Simulation summary

compound & space group & functional & result & expt. \\
\hline
ordered Ba0.5Ca0.5TiO3 & Imm2 & PBEsol & V/N 12.2 Å³ per atom & - \\
L12 FeNi3 & Pm-3m & PET-OMat-S (machine-learned potential) & GH 95.16 GPa; E_VRH 238.5 GPa; C11 237.9 GPa; C12 122.8 GPa; C44 133.3 GPa; ν_VRH 0.253 & C11 246 GPa (298 K), C12 148 GPa (298 K), C44 124 GPa (298 K) \\
BaSrRu2O6 & Imm2 & r2SCAN & net magnetization 0.40 μB/atom & - \\
HP3-SiS2 & - & LDA & V/N 20.8 Å³ per atom & volume 21.34 Å³/atom (diffraction) \\